Ir2 La3 O10 (space group C2/m), (111) face by r2SCAN meta-GGA → γ$_{surf}$ 0.89 J m⁻²
Cd4 Se6 Si1 (space group Cc), neutral selenium vacancy (V$_{\mathrm{Se}}$), Se-rich by r2SCAN+rVV10 → energy of formation 2.16 eV
Ge1 Y1 Zn1 (space group P6$_{3}$/mmc), (10$\bar{1}$3) face by r2SCAN meta-GGA → γ$_{surf}$ 1.31 J m⁻²
tetracalcium phosphate (Ca$_{4}$O(PO$_{4}$)$_{2}$) by HSE06 hybrid DFT → calculated minimum vertical gap between the valence and conduction bands 6.19 eV
Fe1 In3 O10 Ti2 (space group P2$_{1}$) by r2SCAN+U → total magnetic moment per atom 0.00 μB/atom
Ca7YF16 (space group Fm-3m), (210) surface by r2SCAN meta-GGA (remark: may be polar) → γ$_{surf}$ 0.64 J m⁻²
ScSb7(PO4)8 (space group Cm) by rev-vdW-DF2 → D$_{calc}$ 4.26 g/cm³, formation energy ΔE$_{cp}$ relative to the most competing phases 20 meV atom⁻¹
C3 Ta1 Ti5 (space group P$\bar{3}$m1) by r2SCAN meta-GGA → atomic volume 13.4 Å^3/atom
ZnAl2O4 spinel (space group Fd-3m) by r2SCAN meta-GGA → atomic volume 9.4 Å^3/atom; vs experimental value: volume 9.46 Å³/atom (diffraction)
titanium trifluoride (space group C2/c) by r2SCAN+U → G 23 GPa, Young's modulus E 48 GPa
Cu4 Hf1 Te4 (space group I$\bar{4}$2m), elements: metals by r2SCAN meta-GGA (remark: another defect is cheaper) → minimum anti-site pair energy 2.37 eV
epsilon-tantalum nitride (space group P$\bar{6}$2m) by r2SCAN+rVV10 → D$_{calc}$ 14.34 g/cm³, formation energy ΔE$_{cp}$ relative to the most competing phases -112 meV atom⁻¹, E$_{coh}$ 8.00 eV per atom, DOS(E$_{F}$) 0.08 per eV per atom; vs experimental value: density 14.1 g/cm³ (hexagonal, directly measured, not X-ray density), cohesive energy 7.8 eV per atom (hexagonal, atomization enthalpy at 298 K, thermochemical cycle)